Experiment gives Li3PO4 (Pnma) an optical gap of 8.16 eV (single crystal, 293 K, optical absorption edge at K = 100 cm-1).
Task: estimate the r²SCAN result for gamma-Li3PO4.
Answer: computed energy gap 6.70 eV